Calculated properties

CdNi₂O₄ (I4₁/amd, no. 141) / PET-OMat-S (machine-learned potential) (remark: doubtful: it relaxed to a cell whose proportions differ from the given one's by over 8%) / volume per atom: 11.5 Å^3/atom
ordered Ga₀.₅Al₁.₅O₃ (Cm, no. 8) / r²SCAN / volume per atom: 9.6 Å^3/atom
Na₂LiSbO₄ (P6̄m2, no. 187), (0001) in-plane biaxial strain of -1% / r2SCAN+D3(BJ) / volume per atom: 12.4 Å^3/atom
cubic SrTiO3 (Pm-3m) / PBEsol / volume per atom: 11.8 Å^3/atom; vs observed: volume 11.85 Å³/atom (diffraction)
Si₇C₃Ge₄ (R3m, no. 160) / PET-OMat-S (machine-learned potential) / volume per atom: 16.4 Å^3/atom
TiTa₂NbC₄ (P2/m, no. 10), ε_[010] = +0.8%, uniaxial / MACE-MPA-0 (machine-learned potential) / volume per atom: 11.0 Å^3/atom
fcc Hf / r²SCAN / volume per atom: 22.3 Å^3/atom; vs observed: Hf (P63/mmc): volume 22.38 Å³/atom (diffraction)
Hf2TaC3 (C2/m), C2/m order with 50% unlike pairs / PBEsol / volume per atom: 11.8 Å^3/atom
AgCrSSe (R3m, no. 160) / PBE / volume per atom: 18.8 Å^3/atom
MnFeAs (P6̄2m, no. 189), (101̄0) in-plane biaxial strain of -1.5% / PBE / volume per atom: 12.9 Å^3/atom; vs observed: unstrained MnFeAs (P-62m): volume 13.38 Å³/atom (diffraction)
ScRuGe (P-62m) / PBE / volume per atom: 16.4 Å^3/atom
Li₄Cr₃MnO₈ (P1̄, no. 2) / PBE+U / volume per atom: 9.2 Å^3/atom
ordered SnS₀.₂₅Se₀.₇₅ (P4/mmm, no. 123) / SevenNet-l3i5 (machine-learned potential) / volume per atom: 27.1 Å^3/atom
ordered Hf₀.₅Ti₀.₅Ge (Pmma, no. 51), (001) in-plane biaxial strain of -0.75% / PBE / volume per atom: 17.5 Å^3/atom
Hg4S2SeTe (P3m1) / PET-MAD-S 1.6 (machine-learned potential) / volume per atom: 29.3 Å^3/atom
ordered Si₀.₅Ge₀.₅ (Ama2, no. 40), ε_[100] = -1.6%, uniaxial / GFN1-xTB (tight binding) / volume per atom: 22.9 Å^3/atom
IrPtGeSi (Pm, no. 6) / r²SCAN / volume per atom: 15.3 Å^3/atom
half-Heusler ZrCoBi / LDA / volume per atom: 18.7 Å^3/atom
diamond cubic Si (Fd3̄m, no. 227) / CHGNet 0.3.0 (machine-learned potential) / volume per atom: 20.4 Å^3/atom; vs observed: volume 20.02 Å³/atom (diffraction)
GeSe2 (P-3m1) / LDA / volume per atom: 21.2 Å^3/atom
Pb₂BiTaO₆ (P4/mmm, no. 123) / SevenNet-0 (machine-learned potential) / volume per atom: 15.7 Å^3/atom
MnRhNiSn (F4̄3m, no. 216), (111) in-plane biaxial strain of +3% / PBEsol / volume per atom: 14.8 Å^3/atom
CsSnBr₂I (Amm2, no. 38) / PBE+D3(BJ) / volume per atom: 42.6 Å^3/atom
LuAl3C3 (P63/mmc) / PBEsol / volume per atom: 12.0 Å^3/atom